DFT results

formula; symmetry; system; method; remark; cell volume per atom [Å3/atom]; experimental value
C4H10N2O4; P212121, #19; -1.5% biaxial strain in the (001) plane; rVV10; -; 7.8; unstrained C4H10N2O4 (P212121): volume 8.11 Å³/atom (diffraction)
RuPd2Pt6; Immm, #71; -; PET-OMat-S (machine-learned potential); -; 15.3; -
Li2SnTe3; Imm2; -; DFT-HSE06; -; 32.4; -
HfRhP; Pnma; +1.5% biaxial strain in the (001) plane; r2SCAN+SOC; -; 15.2; -
FeIr6Cu; P4/mmm; -; PET-OMat-S (machine-learned potential); -; 13.9; -
nickel(II) orthosilicate spinel; -; +2% biaxial strain in the (001) plane; MACE-MPA-0 (machine-learned potential); -; 9.9; unstrained Ni2SiO4 (Fd-3m): volume 9.30 Å³/atom (296 K, diffraction)
potassium tetrachloroplumbate(II) (K2PbCl4); C2/m, #12; -; DFT-PBEsol; -; 30.5; -
La6GePb2; Amm2, #38; -; DFT-PBEsol; -; 31.1; -
C3H9ClGe; P21/m, #11; at 4 GPa; rVV10; -; 8.9; -
zinc tungstate (ZnWO4); P2/c, #13; -; MACE-MPA-0+D3(BJ) (machine-learned potential); -; 11.4; volume 11.07 Å³/atom (293 K, diffraction)
xenon (Xe); Im-3m, #229; at 1.5 GPa; rVV10; -; 47.5; -
Al6MoO12; R-3, #148; -; r2SCAN+D3(BJ); -; 9.0; -
NaMnSi2O6; C2/c; spins alternating (001) planes; DFT-r2SCAN; -; 10.6; NaMnSi2O6 (C2/c): volume 10.60 Å³/atom (diffraction)
Sr2UMgO6; Fm-3m, #225; -; DFT-PBEsol; -; 13.8; -
C6Br6; P21/c; -; r2SCAN+D4; -; 22.0; -
InGa3N3As; R3m, #160; -; GFN1-xTB (tight binding); doubtful: it relaxed to a cell whose proportions differ from the given one's by over 8%; 15.3; -